When K2TlPO4 (I-42m) is calculated with HSEsol, the average volume per atom is 17.4 Å3/atom.
We ran GGA-PBEsol on InAlGa2As2Sb2 (Pm) and found that its longitudinal wave velocity of the polycrystalline aggregate is 4.280 km s⁻¹, its speed of sound (shear waves, polycrystal) is 2.389 km s⁻¹ and its elastic-constant Debye temperature TD is 264.0 K.
Experiment gives In2Se (phase not stated) a density of 6.17 g/cm³. We ran r²SCAN on indium(I) selenide (In2Se) (P-3m1) and found that its density is 6.221 g/cm3, its mean NN distance is 2.948 Å, its unit-cell edge length c is 5.554 Å and its average of the 6 shortest interatomic distances from the Se site is 2.948 Å.
When CsKRb2Li4Te4 (I4mm) (-0.75% biaxial strain in the (001) plane) is calculated with HSE, the calculated VBM–CBM gap is 3.08 eV.
When SbO2At (Cmcm) (+1% biaxial strain in the (001) plane) is calculated with r²SCAN+D3(BJ), the cell parameter a is 3.866 Å, the lattice constant b is 21.34 Å, the unit-cell edge length c is 3.974 Å, the density is 7.372 g/cm3, the mean NN distance is 2.304 Å and the distance from antimony to the closest atom in its first coordination shell is 1.958 Å.
We ran SevenNet-l3i5 (machine-learned potential) on CaCuF6 (R-3) (+1.6% biaxial strain in the (0001) plane, other dimensions held) (remark: without LO-TO splitting) and found that its ω_max(Γ) is 476 cm^-1.
When TlPbTeBr (R3m) is calculated with rSCAN (remark: doubtful), the electron effective mass m* is 0.23 m0.
We ran HISS on InAl5P3Bi3 (P3m1) (on the lattice of InAl5P3Sb3) and found that its calculated VBM–CBM gap is 0.00 eV.
Experiment gives FeS2 (Pa-3) a thermal conductivity of 40 W/(m K) (polycrystal, 300 K). When orthorhombic iron disulfide is calculated with PET-OMat-S (machine-learned potential), the directionally averaged lattice thermal conductivity κL at 300 K is 59.68 W/(m K) and the isotopically pure lattice thermal conductivity κ_pure at 300 K, averaged over x, y and z is 64.74 W/(m K).
We ran GGA-PBEsol on cubic pyrochlore calcium pyrotantalate (-4.5% uniaxial strain along [111]) and found that its E(ε) − E(0) is 22.58 meV per atom and its uniaxial stress (tension positive) is -12.43 GPa.
When Ba2SrCaC4O12 (Pm) is calculated with HSE06+BSE, the binding energy E_bind of the lowest momentum-direct exciton is 2.532 eV and the index of refraction n at a wavelength of 589 nm accounting for electron-hole attraction is 1.739.
We ran SCAN on ZnScSe2 (R-3m) (on the lattice of MgScSe2) and found that its average DOS within approximately ±0.2 eV of the Fermi level is 0.549 states/eV per atom and its average Fermi velocity is 3.090 10⁵ m/s.
We ran SCAN+rVV10 on CaGe4O9 (C2) (+1% biaxial strain in the (010) plane) and found that its calculated VBM–CBM gap is 3.69 eV.
When Pb4CdS5 (R-3m) is calculated with r²SCAN, the average volume per atom is 25.3 Å3/atom.
We ran rVV10 on Ge2BiSbSe5 (R3m) and found that its formation energy from the elements is -0.27 eV per atom.
We ran mBEEF on Hg2GeSiBi4 (I-4) and found that its average volume per atom is 34.0 Å3/atom.
In the lab, TlGaSe2 (C2/c) shows a band gap of 1.93 eV. When thallium gallium diselenide (TlGaSe2) (Pmn2_1) is calculated with CAM-B3LYP, the calculated VBM–CBM gap is 2.89 eV.
When Sc2Ru4BCSi2 (Amm2) is calculated with HSE (remark: without LO-TO splitting), the ω_max(Γ) is 635 cm^-1.
When Sr2BN2Br (R-3m) is calculated with M05, the calculated minimum direct band gap is 5.347 eV.
When ScAgSi (P-6m2) is calculated with vdW-DF3-opt1, the calculated VBM–CBM gap is 0.00 eV.
When kotulskite (palladium monotelluride) (P6_3/mmc) (-2.25% uniaxial strain along [0001], other dimensions held) is calculated with HSE, the frequency of the lowest Γ-point optical mode (negative values denote imaginary frequencies) is 76.50 cm^-1.
Experimentally, unstrained Ga2O3 (monoclinic, C2/m) has a band gap of 4.9 eV. When gallium oxide (Ga2O3) (R3m) (on the lattice of Al2O3) is calculated with HSE, the calculated VBM–CBM gap is 5.09 eV.
When Hf3WSe5Te3 (P3m1) is calculated with HSE (remark: doubtful: it includes the strain energy of another functional's geometry), the formation energy from the elements is -0.97 eV per atom.
We ran PET-OMat-S (machine-learned potential) on ZnPbBi2 (I-42d) and found that its formation energy from the elements is 0.15 eV per atom.